First-principles data

1. AuSn3 (space group P4/mmm), (110) surface, 8.4 Å film: LDA (remark: doubtful: it includes the strain energy of another functional's geometry) surface energy 0.6 J/m²
2. α-SnO (space group P4/nmm): MACE-MPA-0 (machine-learned potential) (remark: doubtful: it includes the strain energy of another functional's geometry) formation energy -1.4 eV per atom [measured: formation enthalpy = -280.7 kJ/mol, or -1.455 eV/atom (298 K)]
3. ScNbS2Se2 (space group P3m1), neutral Sc vacancy, 24-atom cell, from the pure elements: PBE+D3(BJ) formation energy 5.5 eV
4. ordered Ge<sub>0.25</sub>Si<sub>0.75</sub> (space group P2<sub>1</sub>/m), (010) face, H-passivated thin film, t = 5.8 Å: PBE ionization potential 5.2 eV
5. Al<sub>5</sub>PAs<sub>3</sub>Sb (space group R3m), (11-20) face, film 6.1 angstroms in thickness: PBEsol ionization potential 5.2 eV
6. SnTiO<sub>4</sub> (space group Pmn2<sub>1</sub>), (100) face, film 6.2 angstroms in thickness: PBEsol+U ionization potential 6.6 eV
7. Ga<sub>2</sub>CdSe<sub>4</sub> (space group P-42m): PBEsol formation energy -0.6 eV per atom
8. MoWS<sub>2</sub>Se<sub>2</sub> (space group P3m1), niobium-for-tungsten substitution (site 2 of 2), 1 out of 8: GFN1-xTB (tight binding) (remark: doubtful: it relaxed to a cell whose proportions differ from the given one's by over 8%) calculated widest gap near the Fermi level 0.489 eV, calculated gap between filled and empty levels 0.000 eV [measured: MoWS2Se2 (alloy, P63/mmc): optical gap = 1.74 eV (nanostructure, UV-Vis absorbance)]
9. CoIrSi<sub>2</sub> (space group P2<sub>1</sub>), (001) face, film 13.7 angstroms in thickness: PBEsol work function 4.8 eV
10. NbSb<sub>2</sub> (space group C2/m), (010) face, film 7.2 angstroms in thickness: WC work function 4.3 eV
11. ordered Bi<sub>2</sub>S<sub>0.5</sub>Se<sub>2.5</sub> (space group Pm), ultrathin sheet, 2 ML: PBE+D3(BJ) mean distance to the nearest neighbour 2.861 Å, height between the outermost atoms 16.56 Å, mean spacing of the layers 9.497 Å
12. CdSiCTe (space group R3m): PET-OMat-S (machine-learned potential) formation energy 0.6 eV per atom
13. diamond cubic Si (space group Fd-3m), (001) surface, 16.3 Å film, hydrogen-capped: HSE06@PBE electron affinity 3.7 eV
14. half-Heusler PtScSb (space group F-43m), calcium-for-scandium substitution, 1 out of 16: r2SCAN lattice constant a 6.369 Å, mean distance from the doped site to its 4 nearest neighbours 2.885 Å, change in volume per atom 0.775 %
15. Ge3Si3N8 (space group R3), Al substituting for Si, 1 in 6: PBE lattice constant a 9.479 Å, lattice constant c 5.823 Å, mean distance from the doped site to its 4 nearest neighbours 1.890 Å, change in volume per atom 1.549 %
16. NbN (space group I4<sub>1</sub>md), (110) face, film 17.5 angstroms in thickness: r2SCAN surface energy 2.9 J/m²
17. D023 Al<sub>3</sub>Zr, neutral missing zirconium atom, 40-atom supercell, Al-rich conditions: r2SCAN formation energy 0.8 eV
18. ordered In<sub>1.5</sub>Ga<sub>0.5</sub>O<sub>3</sub> (space group R3), neutral missing indium atom (site 3 of 3), pure-element reservoirs, 40-atom supercell: PET-OMat-S (machine-learned potential) formation energy 8.1 eV
19. GaFe<sub>3</sub>, slab cut parallel to the (110) plane, thickness ≈ 8 Å: PBE net magnetic moment 1.7 μB per atom
20. FeSc<sub>3</sub>Y<sub>3</sub>SbP (space group Pm): PET-OMat-S (machine-learned potential) bulk modulus 65 GPa
21. YInN2 (space group R-3m), neutral N vacancy, 28-atom cell, from the pure elements: PBEsol formation energy 3.0 eV
22. CuAl2-type RhZr<sub>2</sub>, (101) face, film 10.5 angstroms in thickness: r2SCAN work function 3.7 eV
23. GeSi<sub>2</sub>N<sub>4</sub> (space group P2<sub>1</sub>/m), (010) face, film 7.4 angstroms in thickness: PBE+D3(BJ) (remark: doubtful: it includes the strain energy of another functional's geometry) surface energy 2.8 J/m²
24. SbTe<sub>2</sub> (space group P-3m1), neutral missing antimony atom, 27-atom supercell, Te-rich conditions: MACE-MPA-0 (machine-learned potential) (remark: doubtful: it relaxed to a cell whose proportions differ from the given one's by over 8%) formation energy 1.2 eV
25. CaSrSi (space group Pnma), (001) face, film 18.0 angstroms in thickness: PBEsol mean distance to the nearest neighbour 3.044 Å, distance between the film's outermost nuclei 16.60 Å, shortest distance between two atoms 2.952 Å
26. SnBiSbS4 (space group R3m), sheet, 2 layers: rev-vdW-DF2 cleavage energy 0.3 J/m²
27. Heusler SnFe<sub>2</sub>Ti, cobalt-for-iron substitution, doped with 12.5% cobalt: PBE (remark: doubtful: the average over energy may be far from the value at the Fermi level itself, and can even change the other way) spin polarisation near the Fermi level 14.46 %
28. 2H-WS2 (space group P63/mmc), sheet, 1 layer: HSE06@PBE ionization potential 5.9 eV [measured: WS2 (R3m): ionisation energy = 5.74 eV (film, 1 layer)]
29. AgFeAs (space group P4/nmm), (001) surface, 18.0 Å film: r2SCAN (remark: doubtful) work function 3.5 eV
30. In2SeS (space group R3m), sheet, 2 layers: PBE0@PBE (remark: doubtful) ionization potential 6.4 eV
31. Ga<sub>3</sub>As<sub>2</sub>Sb (space group Imm2), (010) face, film 18.5 angstroms in thickness: PBEsol+D3(BJ) electron affinity 3.9 eV
32. ZnSiN<sub>2</sub> (space group R3m): PBE elastic constant C13 80.70 GPa, elastic constant C33 341.0 GPa, elastic constant C44 75.40 GPa